DFT results

FeCo<sub>2</sub>Ni (space group P3m1) by PBE => mean atomic volume 11.1 Å^3/atom
HfTiN<sub>2</sub> (space group P-6m2), -3% biaxial strain in the (11-20) plane by MACE-MPA-0 (machine-learned potential) => energy difference ΔE with respect to the unstrained lattice 36.64 meV/atom, average in-plane normal stress (+ tensile, − compressive) -19.18 GPa
rock-salt YSe (space group Fm-3m), at 0.5 GPa by SCAN => mean atomic volume 23.6 Å^3/atom [expt.: YSe (Fm-3m) at ambient pressure: volume = 23.19 Å³/atom (diffraction)]
GeSi<sub>3</sub>C<sub>4</sub> (space group P3m1), on the lattice of PbSi3C4 by GFN1-xTB (tight binding) => second-order elastic constant C<sub>33</sub> 309.3 GPa, second-order elastic constant C<sub>44</sub> 99.62 GPa
Si<sub>9</sub>C (space group Cm) by PET-OMAD-S (machine-learned potential) => Debye temperature derived from elastic moduli 620.6 K
Bi<sub>2</sub>TeSe (space group P3m1), +2% biaxial strain in the (0001) plane by PET-OMat-S+D3(BJ) (machine-learned potential) => energy difference ΔE with respect to the unstrained lattice 4.173 meV/atom, average in-plane normal stress (+ tensile, − compressive) 1.033 GPa
Ge<sub>3</sub>C (space group P-6m2) by LDA => calculated bandgap energy 0.00 eV
YbMg2SbBi (space group P3m1) by SevenNet-l3i5 (machine-learned potential) (remark: without LO-TO splitting) => ω<sub>max</sub>(Γ) 211 cm^-1
rutile-type CaBr<sub>2</sub>, at 1 GPa by r2SCAN => directional harmonic mean hole mass ⟨1/m<sub>h</sub>*⟩⁻¹ 1.606 mₑ, melting temperature T<sub>m</sub> 953.0 K [expt.: CaBr2 (P42/mnm) at ambient pressure: melting point = 1015 K (CRC Handbook value)]
W<sub>2</sub>MoSe<sub>9</sub> (space group Cmmm) by PBEsol => formation energy 0.18 eV per atom
HfZrNb<sub>2</sub>N<sub>4</sub> (space group Pmm2) by PBEsol => density of states within about 0.2 eV of the Fermi energy 0.426 states/eV per atom
SrHgPI (space group Pmm2) by MACE-MPA-0 (machine-learned potential) => shear modulus (VRH average) 12.24 GPa, Young's modulus (Voigt–Reuss–Hill average) 30.88 GPa, Poisson's ratio (Voigt–Reuss–Hill average) 0.262, longitudinal wave speed c<sub>L</sub> in a polycrystal 2.721 km/s, isotropic aggregate V<sub>S</sub> 1.545 km/s, Debye temperature derived from elastic moduli 154.7 K